DFT results

formula & symmetry & case & functional & remark & top zone-centre optical mode [cm-1] & experiment \\
\hline
α-BiB3O6 & C2 & - & PET-OMAD-S (machine-learned potential) & without LO-TO splitting & 1450 & highest zone-centre phonon = 1484 cm⁻¹ (single crystal, 300 K, polarized infrared reflectivity) \\
Ag2GeSiS4 & Fmm2 & - & DFT (r2SCAN) & without LO-TO splitting & 523 & - \\
HfNa2BrI5 & I4mm, no. 107 & - & DFT-PBEsol & without LO-TO splitting & 203 & - \\
Al6CuAg2 & P-3m1, no. 164 & - & DFT-PBEsol & without LO-TO splitting & 285 & - \\
InAu2 & Cmcm, no. 63 & - & HSE12 & without LO-TO splitting & 140 & - \\
RhW3 & Fm-3m, no. 225 & - & DFT-PBEsol & without LO-TO splitting & 176 & - \\
ordered W0.5Mo0.5O3 & R3m, no. 160 & - & hybrid DFT (HSE06) & without LO-TO splitting & 1092 & - \\
ThSrI6 & R-3, no. 148 & - & DFT (r2SCAN) & without LO-TO splitting & 138 & - \\
Pb3Sn3Si2 & P3m1, no. 156 & - & DFT (LDA) & without LO-TO splitting & 416 & - \\
InBN2 & P-4m2, no. 115 & - & DFT-PBEsol & without LO-TO splitting & 881 & - \\
InAl5As3Sb3 & P3m1 & - & PET-OMAD-S (machine-learned potential) & without LO-TO splitting & 353 & - \\
Na2LiRhH6 & P-3m1 & -1.6% biaxial strain in the (0001) plane & PET-MAD-S 1.6 (machine-learned potential) & without LO-TO splitting & 1910 & - \\
AgYS2 & P-3m1, no. 164 & - & DFT-PBEsol & without LO-TO splitting & 278 & - \\
Co2N & Pnnm, no. 58 & +3.6% shear, axes [010] and [100] & DFT (r2SCAN) & without LO-TO splitting & 667 & - \\
TiGe3O8 & P2/m, no. 10 & - & DFT-PBEsol & without LO-TO splitting & 809 & - \\
InCu2Mg4 & R-3m, no. 166 & - & DFT-PBEsol & without LO-TO splitting & 273 & - \\
ordered W0.75Mo0.25Ta2 & Immm, no. 71 & - & DFT-PBEsol & without LO-TO splitting & 216 & - \\
2H-TaS2 & - & - & r2SCAN+D3(BJ) & without LO-TO splitting & 407 & highest zone-centre phonon = 400 cm⁻¹ (2H, Raman spectroscopy) \\
AlAu2Y & Fm-3m, no. 225 & lattice parameters set to YAu2In values & DFT-PBEsol & without LO-TO splitting & 169 & - \\
AgPd2W & P4/mmm, no. 123 & +1.5% biaxial strain in (001), no Poisson relaxation & MACE-MPA-0 (machine-learned potential) & without LO-TO splitting & 160 & - \\
SnCo3Fe2 & P-3m1, no. 164 & lattice parameters set to Fe2Co3Ge values & SevenNet-l3i5 (machine-learned potential) & without LO-TO splitting & 305 & - \\
BeCd3Te4 & P3m1 & - & r2SCAN+D3(BJ)-ATM & without LO-TO splitting & 457 & - \\
AuRb & Fm-3m, no. 225 & lattice parameters set to CsAu values & DFT (r2SCAN) & without LO-TO splitting & 51 & - \\
ZnCuPtSr & R3m, no. 160 & - & DFT-PBEsol & without LO-TO splitting & 227 & - \\
Na2AsF5 & I4mm, no. 107 & - & hybrid DFT (HSE06) & without LO-TO splitting & 660 & - \\
AlYLi2SeS3 & Pm, no. 6 & lattice parameters set to Li2YScSeS3 values & DFT-PBEsol & without LO-TO splitting & 362 & - \\
pyrite-type MgO2 & - & [001] axis strained uniaxially by -3% & WC & without LO-TO splitting & 897 & - \\
MgSnSe2 & P63mc, no. 186 & [1-100] axis strained uniaxially by +0.8% & rVV10 & without LO-TO splitting & 292 & - \\
ZnNi2FeN & P4/mmm, no. 123 & - & DFT-PBEsol & without LO-TO splitting & 643 & - \\
NaAgYInI6 & R3 & -2% biaxial strain in the (0001) plane & PET-MAD-S 1.6 (machine-learned potential) & without LO-TO splitting & 166 & - \\
Ga5InBAs7 & R3m, no. 160 & - & DFT (r2SCAN) & without LO-TO splitting & 625 & - \\
AlClBr2 & P1, no. 1 & - & r2SCAN+D3(BJ) & without LO-TO splitting & 405 & - \\